Computed values

Crystal  Space group  System  experimental value  Functional  Atomic volume [A^3/atom]
NiPdTe4  P2/m  +1.5% biaxial strain parallel to (001)  -  vdW-DF-C09  23.9
AlInGa4As6  Cm  -  -  PBE  25.1
zinc-blende BP  F-43m  -4.5% biaxial strain in the (111) plane  unstrained BP (F-43m): volume = 11.77 Å³/atom (diffraction)  PBEsol  10.6
Bi3Ni4Sb  P-6m2  under uniaxial strain of -1.5% in the [1-100] direction  -  PET-MAD-S 1.6 (machine-learned potential)  18.7
Bi2VSr  I4/mmm  -  -  PBEsol  29.0
SnHfTe4  P-3m1  -  -  PBE+D3(BJ)  30.0
NiPtGe2  Pmn21  -1% biaxial strain parallel to (001)  -  PET-OMat-S (machine-learned potential)  15.4
ordered In0.625Ga0.125Al0.25As0.75Sb0.25  Pm  -  -  PBEsol  27.6